PBE+D3(BJ) gives 4H-SnS2 (P63mc) a volume per atom of 22.5 A^3/atom.
MEAM (force field) gives SiC (P-6m2) a volume per atom of 9.8 A^3/atom. In the lab, SiC (R3m) shows a volume of 10.36 Å³/atom (diffraction).
Tersoff (force field) gives cubic zinc monoxide (F-43m, No. 216) a volume per atom of 11.8 A^3/atom. In experiments on ZnO (P63mc), the volume is 11.90 Å³/atom (293 K, diffraction).
r2SCAN predicts that CsTlCl3 (Fm-3m) has a volume per atom of 34.8 A^3/atom.
MACE-MPA-0 (machine-learned potential) predicts that monoclinic MgCd4ZnSe5S (Pm, No. 6) has a volume per atom of 27.9 A^3/atom.
PBEsol predicts that cubic barium zinc tungstate (Fm-3m, No. 225) has a volume per atom of 13.2 A^3/atom. When it is measured, the volume is 13.37 Å³/atom (diffraction).
CHGNet 0.3.0 (machine-learned potential) predicts that InBi (P4/nmm) (remark: doubtful: it relaxed to a cell whose proportions differ from the given one's by over 8%) has a volume per atom of 30.9 A^3/atom. Experiment gives InBi (P4/nmm) a volume of 29.88 Å³/atom (diffraction).
PET-OMat-S (machine-learned potential) gives monoclinic Mg3SnPb2S3Se3 (Cm, No. 8) a volume per atom of 23.6 A^3/atom.